| compound | symmetry | system | method | remark | highest phonon wavenumber at q = 0 (without LO–TO splitting) [cm-1] | expt. |
|---|---|---|---|---|---|---|
| Cu2Hg2Sc2TeS5 | P1 | - | PBEsol | without LO-TO splitting | 357 | - |
| Ga5SbAs4 | I-4 | - | LDA | without LO-TO splitting | 268 | - |
| ordered Ge0.875Si0.125 | Cm, No. 8 | applied [100]–[010] shear of +6.75% | MACE-MPA-0 (machine-learned potential) | without LO-TO splitting | 347 | - |
| ordered In0.25Ga0.5Al0.25As | P3m1, No. 156 | - | r2SCAN | without LO-TO splitting | 369 | - |
| TaMo4CN4 | P3m1, No. 156 | - | SevenNet-0 (machine-learned potential) | without LO-TO splitting | 619 | - |
| LaAu2Zn2 | I4/mmm, No. 139 | [001] axis strained by +1.5%, remaining dimensions unchanged | PBEsol | without LO-TO splitting | 158 | - |
| ordered Sn0.5Ge0.25Si0.25 | P-4m2, No. 115 | - | PBEsol | without LO-TO splitting | 328 | - |
| AgIn2AsTe2 | I-4m2 | - | PBEsol | without LO-TO splitting | 203 | - |
| Hf2GaC | P63/mmc | - | PBEsol | without LO-TO splitting | 611 | - |
| Rb2SiH6 | Fm-3m | on the lattice of Cs2SiH6 | r2SCAN | without LO-TO splitting | 1770 | unstrained Rb2SiH6 (Fm-3m): highest zone-centre phonon 1742 cm⁻¹ (powder, Raman) |
| ordered AuAlSe0.5S1.5 | Cm, No. 8 | - | PBEsol | without LO-TO splitting | 418 | - |
| BaCdOSe | P6_3mc, No. 186 | - | SevenNet-0 (machine-learned potential) | without LO-TO splitting | 429 | - |
| ordered BeZnS1.75Se0.25 | P3m1, No. 156 | - | r2SCAN | without LO-TO splitting | 621 | - |
| Zr3RhGa3Ge2 | P-62m, No. 189 | - | PBEsol | without LO-TO splitting | 255 | - |
| Zr2PtNiGe2 | P-4m2, No. 115 | - | r2SCAN | without LO-TO splitting | 248 | - |
| NaBaP | P-62m, No. 189 | - | PET-OMAD-S (machine-learned potential) | without LO-TO splitting | 200 | - |
| Ba2Zn4Al2SiGe | Amm2 | -0.75% uniaxial strain along [001] | r2SCAN | without LO-TO splitting | 330 | - |
| CuAsTe | Pmn2_1, No. 31 | - | PBEsol | without LO-TO splitting | 207 | - |
| MgHf2Au3 | P4/mmm, No. 123 | at 2.5 GPa | PET-OMat-S (machine-learned potential) | without LO-TO splitting | 238 | - |
| ramsdellite titania | - | biaxial ε_∥ = +1.2%, (100) plane | PBEsol | without LO-TO splitting | 826 | unstrained TiO2 (rutile, P42/mnm): highest zone-centre phonon 826 cm⁻¹ (Raman) |
| PdInBi | P6_3mc, No. 186 | - | r2SCAN | without LO-TO splitting | 153 | - |
| L21 TiRu2Sn | - | - | PBEsol | without LO-TO splitting | 228 | - |
| CaGa2Bi2O7 | R32, No. 155 | - | r2SCAN | without LO-TO splitting | 817 | - |
| Ag2CO3 | P21/m | -1.5% biaxial strain in the (010) plane | HSE06 | doubtful: it relaxed to a cell whose proportions differ from the given one's by over 8%; without LO-TO splitting | 1562 | - |